Simulation summary

Cd2MgS2Te [Imm2]
functional: PET-OMat-S+D3(BJ) (machine-learned potential)
remark: without LO-TO splitting
highest phonon wavenumber at q = 0 (without LO–TO splitting): 351 cm^-1

MoN [P63/mmc]
functional: r2SCAN+SOC
atomic volume: 10.0 A^3/atom
experiment: MoN (P63mc): volume = 10.01 Å³/atom (diffraction)

B19 WIr [Pmma]
functional: DFT-r2SCAN
first-shell Ir bond distance (max.): 2.810 Å

CdSiN2 [I-42d], -0.75% biaxial strain in the (001) plane
functional: DFT-r2SCAN
calculated direct band gap: 2.790 eV

HgHf2Ti [P4/mmm]
functional: DFT-PBEsol
lowest optical phonon frequency at Γ (imaginary shown as negative): 75.18 cm^-1

Ag2HgGeS2Se2 [Fmm2]
functional: PET-OMat-S (machine-learned potential)
lowest optical phonon frequency at Γ (imaginary shown as negative): 20.15 cm^-1

ZnHg3Se4 [I-42m]
functional: r2SCANh+SOC
remark: doubtful: the k-mesh, or the interpolation on it, may be too coarse
calculated direct band gap: 0.253 eV

Fe5In [P-3m1]
functional: PET-OMat-S (machine-learned potential)
lowest optical phonon frequency at Γ (imaginary shown as negative): 132.0 cm^-1